Simulation summary

K2Au2ThTe4 [C2/m]
functional: r²SCAN+rVV10 shifted to the HSE06 gap
zero-frequency electronic refractive index: 2.90
high-frequency relative permittivity: 8.39
refractive index at 589 nm: 3.56
long-wavelength Δn: 0.299
birefringence at 589 nm: 0.751
optical absorption edge at 1 μm⁻¹ (direct transitions only): 1.47 eV

Cs2PbI2Br2 [I4/mmm]
functional: r²SCAN shifted to the HSE06 gap + SOC
zero-frequency electronic refractive index: 2.03
high-frequency relative permittivity: 4.12
refractive index at 589 nm: 2.16
long-wavelength Δn: 0.016
birefringence at 589 nm: 0.078
optical absorption edge at 1 μm⁻¹ (direct transitions only): 1.80 eV

2H-tantalum diselenide [P6_3/mmc]
functional: r²SCAN+rVV10 shifted to the HSE06 gap
zero-frequency electronic refractive index: 4.57
high-frequency relative permittivity: 20.9
refractive index at 589 nm: 2.89
long-wavelength Δn: 1.917
birefringence at 589 nm: 0.416
optical absorption edge at 1 μm⁻¹ (direct transitions only): 0.57 eV

beta-Ca2(SO4)2·H2O
functional: r²SCAN shifted to the HSE06 gap
zero-frequency electronic refractive index: 1.58
high-frequency relative permittivity: 2.51
refractive index at 589 nm: 1.60
long-wavelength Δn: 0.012
birefringence at 589 nm: 0.012
constringence: 80
measured: (CaSO4)2H2O (bassanite, C2): refractive index 1.55 (at 589 nm, in the basal plane)

tetragonal Fr4TlBr5 [I4]
functional: r²SCAN shifted to the HSE06 gap + SOC
zero-frequency electronic refractive index: 1.75
high-frequency relative permittivity: 3.06
refractive index at 589 nm: 1.79
long-wavelength Δn: 0.003
birefringence at 589 nm: 0.002
constringence: 24

monoclinic BaFeMo2O8 [C2/m]
functional: r²SCAN+U shifted to the HSE06 gap
zero-frequency electronic refractive index: 1.97
high-frequency relative permittivity: 3.90
refractive index at 589 nm: 2.07
long-wavelength Δn: 0.031
birefringence at 589 nm: 0.064
optical absorption edge at 1 μm⁻¹ (direct transitions only): 2.50 eV

tetragonal dibarium ferrite [P4/mmm]
functional: r²SCAN+U shifted to the HSE06 gap
zero-frequency electronic refractive index: 2.16
high-frequency relative permittivity: 4.66
refractive index at 589 nm: 2.26
long-wavelength Δn: 0.097
birefringence at 589 nm: 0.135
optical absorption edge at 1 μm⁻¹ (direct transitions only): 3.49 eV

monoclinic GaCrF5 [C2/c]
functional: r²SCAN+U shifted to the HSE06 gap
zero-frequency electronic refractive index: 1.46
high-frequency relative permittivity: 2.13
refractive index at 589 nm: 1.47
long-wavelength Δn: 0.011
birefringence at 589 nm: 0.009
constringence: 74

orthorhombic germanium monosulfide
functional: r²SCAN+rVV10 shifted to the HSE06 gap
zero-frequency electronic refractive index: 3.21
high-frequency relative permittivity: 10.3
refractive index at 589 nm: 3.74
long-wavelength Δn: 0.064
birefringence at 589 nm: 0.202
optical absorption edge at 1 μm⁻¹ (direct transitions only): 2.37 eV
measured: refractive index 3.5 (single crystal, 298 K, zero-frequency limit, electronic part only), electronic permittivity 14.8 (along c)

tetragonal KFeAs [P4/nmm]
functional: r²SCAN+rVV10 shifted to the HSE06 gap
zero-frequency electronic refractive index: 3.03
high-frequency relative permittivity: 9.18
refractive index at 589 nm: 4.29
long-wavelength Δn: 0.716
birefringence at 589 nm: 2.634
optical absorption edge at 1 μm⁻¹ (direct transitions only): 1.46 eV

C18H19NO [P-1]
functional: r²SCAN+rVV10 shifted to the HSE06 gap
zero-frequency electronic refractive index: 1.76
high-frequency relative permittivity: 3.10
refractive index at 589 nm: 1.82
long-wavelength Δn: 0.286
birefringence at 589 nm: 0.350
constringence: 18

monoclinic Rb2AgSbS4 [P2_1/c]
functional: r²SCAN+rVV10 shifted to the HSE06 gap
zero-frequency electronic refractive index: 2.17
high-frequency relative permittivity: 4.70
refractive index at 589 nm: 2.31
long-wavelength Δn: 0.086
birefringence at 589 nm: 0.124
optical absorption edge at 1 μm⁻¹ (direct transitions only): 2.70 eV

monoclinic TbTmS4 [Cm]
functional: r²SCAN shifted to the HSE06 gap
zero-frequency electronic refractive index: 2.46
high-frequency relative permittivity: 6.08
refractive index at 589 nm: 2.60
long-wavelength Δn: 0.357
birefringence at 589 nm: 0.434
constringence: 13

triclinic Pd(O2)Cl2 [P-1]
functional: r²SCAN+rVV10 shifted to the HSE06 gap
zero-frequency electronic refractive index: 1.89
high-frequency relative permittivity: 3.56
refractive index at 589 nm: 1.95
long-wavelength Δn: 0.328
birefringence at 589 nm: 0.380
constringence: 17

monoclinic Cd2ScTaO6 [P2_1/c]
functional: r²SCAN shifted to the HSE06 gap
zero-frequency electronic refractive index: 2.14
high-frequency relative permittivity: 4.58
refractive index at 589 nm: 2.20
long-wavelength Δn: 0.027
birefringence at 589 nm: 0.030
constringence: 28

monoclinic C4H6N6O [Cc]
functional: r²SCAN+rVV10 shifted to the HSE06 gap
zero-frequency electronic refractive index: 1.72
high-frequency relative permittivity: 2.94
refractive index at 589 nm: 1.74
long-wavelength Δn: 0.207
birefringence at 589 nm: 0.222
constringence: 35

trigonal CsSmMgCl6 [P312]
functional: r²SCAN+rVV10 shifted to the HSE06 gap
zero-frequency electronic refractive index: 1.62
high-frequency relative permittivity: 2.63
refractive index at 589 nm: 1.64
long-wavelength Δn: 0.011
birefringence at 589 nm: 0.012
constringence: 43

trigonal W2MoSe4S2 [P3m1]
functional: r²SCAN+rVV10 shifted to the HSE06 gap
zero-frequency electronic refractive index: 3.42
high-frequency relative permittivity: 11.7
refractive index at 589 nm: 4.22
long-wavelength Δn: 0.735
birefringence at 589 nm: 1.497
optical absorption edge at 1 μm⁻¹ (direct transitions only): 1.89 eV

monoclinic C4O8N8Cl4 [P2_1/c]
functional: r²SCAN+rVV10 shifted to the HSE06 gap
zero-frequency electronic refractive index: 1.88
high-frequency relative permittivity: 3.52
refractive index at 589 nm: 1.97
long-wavelength Δn: 0.143
birefringence at 589 nm: 0.188
optical absorption edge at 1 μm⁻¹ (direct transitions only): 2.64 eV

cubic perovskite cesium manganese chloride
functional: r²SCAN+U+rVV10 shifted to the HSE06 gap
zero-frequency electronic refractive index: 1.79
high-frequency relative permittivity: 3.22
refractive index at 589 nm: 1.82
constringence: 39
optical absorption edge at 1 μm⁻¹ (direct transitions only): 5.61 eV
calculated absorption onset relative to the band gap: 0.29 eV
measured: CsMnCl3 (I, R-3m): refractive index 1.7279 (at 546.1 nm, along c)

monoclinic PbPu(AsO4)2 [C2/m]
functional: r²SCAN shifted to the HSE06 gap
zero-frequency electronic refractive index: 1.86
high-frequency relative permittivity: 3.45
refractive index at 589 nm: 1.90
long-wavelength Δn: 0.064
birefringence at 589 nm: 0.066
constringence: 31

trigonal HgNpGeI6 [P312]
functional: r²SCAN+rVV10 shifted to the HSE06 gap
zero-frequency electronic refractive index: 2.70
high-frequency relative permittivity: 7.26
refractive index at 589 nm: 2.49
long-wavelength Δn: 0.144
birefringence at 589 nm: 0.243
optical absorption edge at 1 μm⁻¹ (direct transitions only): 0.74 eV

orthorhombic CsNa2NpO5 [Immm]
functional: r²SCAN shifted to the HSE06 gap
zero-frequency electronic refractive index: 1.90
high-frequency relative permittivity: 3.62
refractive index at 589 nm: 1.96
long-wavelength Δn: 0.051
birefringence at 589 nm: 0.032
constringence: 19

monoclinic C7H12CuN5S3 [P2_1/m]
functional: r²SCAN+rVV10 shifted to the HSE06 gap
zero-frequency electronic refractive index: 1.85
high-frequency relative permittivity: 3.41
refractive index at 589 nm: 1.89
long-wavelength Δn: 0.323
birefringence at 589 nm: 0.362
constringence: 25